Simulation summary

| compound | symmetry | case | measured | method | remark | result |
|---|---|---|---|---|---|---|
| K2Pb2Se3 | C2/m | - | - | HSE | - | theoretical minimum direct band gap 1.984 eV |
| LiTaIrAl | F-43m | +4.5% equibiaxial strain in (001) | - | DFT-LDA | doubtful: the gap is so narrow that the bands may be crossed or inverted | theoretical minimum direct band gap 0.932 eV |
| HfSi2GeO8 | Cmmm | - | - | HSE | - | theoretical minimum direct band gap 5.114 eV |
| K2PbGeBr6 | R3 | - | - | HSE | - | theoretical minimum direct band gap 2.890 eV |
| CdTe (cadmium telluride) | R3m | - | CdTe (F-43m): band gap 1.45 eV (298 K) | DD-RSH-CAM | - | theoretical minimum direct band gap 1.817 eV |
| InGa5As6 | P31m | - | - | DD-RSH-CAM | - | theoretical minimum direct band gap 1.069 eV |
| ordered ZnSn0.5Si0.5O3 | R3 | +3.6% equibiaxial strain in (11-20) | - | HSE | - | theoretical minimum direct band gap 3.425 eV |
| SnSe2O6 | P2_1/c | - | - | revTPSS | - | theoretical minimum direct band gap 3.903 eV |
| ordered Mg0.75Cd0.25Te | P-43m | - | Mg0.75Cd0.25Te (alloy, F-43m): band gap 2.8 eV (film) | HSE | - | theoretical minimum direct band gap 2.710 eV |
| BaO (barium oxide) | F-43m | - | BaO (NaCl type, Fm-3m): smallest direct gap 3.98 eV (single crystal, 2 K, direct gap at X point) | DD-RSH-CAM | - | theoretical minimum direct band gap 6.286 eV |
| BiSb3Se6 | Pm | - | - | PBE0-1/3 | - | theoretical minimum direct band gap 1.203 eV |
| CsHF | C2/m | - | - | DSH | - | theoretical minimum direct band gap 10.97 eV |
| Ga2AlNP2 | I-4m2 | under uniaxial strain of -3% in the [001] direction | - | revPBE0 | - | theoretical minimum direct band gap 2.503 eV |
| Ag2CaSnS4 | I-42m | - | - | sX-LDA | - | theoretical minimum direct band gap 1.892 eV |
| LiInS2 | P3m1 | - | LiInS2 (Pna21): band gap 3.6 eV | SOGGA | - | theoretical minimum direct band gap 2.480 eV |
| Na2LaO6I | R-3 | +2% equibiaxial strain in (11-20) | - | HSE | - | theoretical minimum direct band gap 4.359 eV |
| RbAgCl2 | P4/nmm | - | - | WC | - | theoretical minimum direct band gap 2.290 eV |
| Sr2CaGaN3 | P4/mmm | +5.4% shear strain between [110] and [001] | - | HSE | - | theoretical minimum direct band gap 0.423 eV; strain energy 4.974 meV per atom; shear stress 1.610 GPa |
| rhombohedral potassium niobate | R3m | under uniaxial strain of +4.5% in the [11-20] direction | - | r²SCAN+rVV10 | - | theoretical minimum direct band gap 3.714 eV |
| ordered Ga0.5Al0.5N | Pmmn | - | - | TASK | - | theoretical minimum direct band gap 4.054 eV |
| Sn2Cd2ZnTe5 | R3m | - | - | GGA-PBEsol | - | theoretical minimum direct band gap 0.906 eV |
| SiBr2Cl | C2/m | under 1.5 GPa | - | GW (G₀W₀@HSE06) | - | theoretical minimum direct band gap 7.099 eV |
| Ca4GeTe5 | I4 | - | - | AM05 | - | theoretical minimum direct band gap 1.912 eV |
| LiAlSiSe4 | I-4 | - | - | GGA-PBEsol | - | theoretical minimum direct band gap 2.638 eV |
| ordered MgSe0.25Te0.75 | R3m | - | - | AM05 | - | theoretical minimum direct band gap 1.978 eV |
| GaBNAs | P-6m2 | under 0.5 GPa | - | HSE06+D3 | - | theoretical minimum direct band gap 0.634 eV |
| ordered Si0.5Sn0.5 | P-6m2 | under 3 GPa | - | B1WC | - | theoretical minimum direct band gap 0.951 eV |
| Cu6SnWSe4S4 | Imm2 | +2.4% equibiaxial strain in (010) | - | HSE | - | theoretical minimum direct band gap 1.301 eV; strain energy 6.802 meV per atom; avg. in-plane stress (+ = tension) 2.059 GPa |
| hafnon (hafnium silicate) | - | under 15 GPa | - | HSE | - | theoretical minimum direct band gap 7.502 eV |
| Rb2NaAuO | P4/mmm | - | - | r²SCANh | - | theoretical minimum direct band gap 1.621 eV |
| ordered Sc0.4In0.2Al0.4N | I4mm | - | - | MS1 | - | theoretical minimum direct band gap 1.276 eV |
| Be4CdTe5 | I-4m2 | - | - | r²SCAN+rVV10 | - | theoretical minimum direct band gap 2.074 eV |